DFT results

When SnZrMoSe6 in P3m1 is calculated with r2SCAN+rVV10, the density of states within about 0.2 eV of the Fermi level is 0.226 states/eV per atom.
We ran rVV10 on TiZrVTe6 in Cm (+1.6% biaxial strain in the (001) plane) and found that its density of states within about 0.2 eV of the Fermi level is 0.666 states/eV per atom, its spin polarisation near the Fermi level is 62.04 %, its largest spin moment on one atom is 1.614 μB, its energy relative to the unstrained cell is 3.095 meV/atom and its mean in-plane stress, positive in tension is 0.942 GPa.
When Mn$_3$Ge (manganese germanide) in Pm-3n is calculated with PBEsol+SOC, the density of states within about 0.2 eV of the Fermi level is 1.497 states/eV per atom, the largest spin moment on one atom is 0.684 μB and the largest orbital moment on one atom, in size is 0.011 μB. When Mn3Ge (hexagonal, breathing kagome, P63/mmc) is measured, the ordered moment is 2.2 μB (for Mn, 10 K, polarized neutron diffraction).
When SrPtSb (strontium platinum antimonide) in P6$_3$/mmc is calculated with r²SCAN, the density of states within about 0.2 eV of the Fermi level is 0.772 states/eV per atom.
We ran HSE on intermetallic Cu$_2$Ni$_3$Sn$_2$ in Cm (+1.5% shear strain between [100] and [010]) and found that its density of states within about 0.2 eV of the Fermi level is 0.444 states/eV per atom, its energy relative to the unstrained cell is 0.219 meV/atom and its shear stress is 0.292 GPa.
When intermetallic CsCd$_4$Bi$_3$ in P4/mmm (+2.4% uniaxial strain along [110]) is calculated with r²SCAN, the density of states within about 0.2 eV of the Fermi level is 0.112 states/eV per atom, the energy relative to the unstrained cell is 1.151 meV/atom and the uniaxial stress, positive in tension is 0.501 GPa.
When TiTaCr2N4 in Pmm2 (at 4.5 GPa) is calculated with SCAN (remark: doubtful), the density of states within about 0.2 eV of the Fermi level is 0.401 states/eV per atom, the spin polarisation near the Fermi level is -2.54 % and the largest spin moment on one atom is 2.476 μB.
We ran r²SCAN on intermetallic RuCrCoGa in F-43m (remark: doubtful) and found that its density of states within about 0.2 eV of the Fermi level is 0.268 states/eV per atom, its mean Fermi velocity is 2.393 10⁵ m/s, its spin polarisation near the Fermi level is 44.12 % and its largest spin moment on one atom is 1.931 μB.
We ran SCAN+rVV10 on VBiO$_3$ (vanadium bismuth oxide) in Pm-3m (remark: not the ground state) and found that its density of states within about 0.2 eV of the Fermi level is 0.725 states/eV per atom, its spin polarisation near the Fermi level is 77.34 % and its largest spin moment on one atom is 1.578 μB.
When CaLaAg in I4mm is calculated with r²SCAN, the density of states within about 0.2 eV of the Fermi level is 1.214 states/eV per atom and the mean Fermi velocity is 2.961 10⁵ m/s.
When Pt5PbP in P4/mmm is calculated with HSE, the density of states within about 0.2 eV of the Fermi level is 0.250 states/eV per atom.
We ran GGA-PBEsol on intermetallic WOs$_2$Ni in P4/mmm (on the lattice of WFe2Ni) and found that its density of states within about 0.2 eV of the Fermi level is 0.385 states/eV per atom, its mean Fermi velocity is 6.829 10⁵ m/s, its shear modulus (Hill average) is 305.2 GPa, its Young's modulus (Hill average) is 799.2 GPa, its elastic constant C11 is 1001 GPa and its elastic constant C12 is 510.1 GPa.